Computed values

* xenotime YPO4: HSEsol (remark: the highest polar mode's) ωTO(Γ) 1090 cm-1
* orthorhombic NdGaO3: r2SCAN+D4 heat of formation -3.0 eV atom⁻¹
* A15 V3Ir in Pm-3n, No. 223: rev-vdW-DF2 volume per atom 13 Å^3/atom; vs measured: volume = 13.70 Å³/atom (diffraction)
* intermetallic TiAu2 in I4/mmm, No. 139: OFR2 lattice parameter a 3.419 Å, c lattice constant 8.502 Å; vs measured: a = 3.43, c = 8.538 Å (diffraction)
* spinel CdCr2Se4 in Fd-3m, No. 227: rVV10 heat of formation -0.5 eV atom⁻¹
* AuCl3 in P21/c: PBE (remark: it relaxed far from the starting structure) lattice parameter a 7.075 Å, cell parameter along the b axis 11.911 Å, c lattice constant 7.316 Å, β 117.01 degrees; vs measured: a = 6.57, b = 11.04, c = 6.44 Å (X-ray cell quoted from Acta Cryst. 11, on the paper's own axes)
* Ag2WO4 (silver tungsten oxide) in Pnn2, No. 34: HSEsol (remark: the highest polar mode's) ωTO(Γ) 938 cm-1
* B33 HfPt in Cmcm, No. 63: r2SCAN-L volume per atom 19 Å^3/atom; vs measured: HfPt (Pm-3m): volume = 16.85 Å³/atom (diffraction)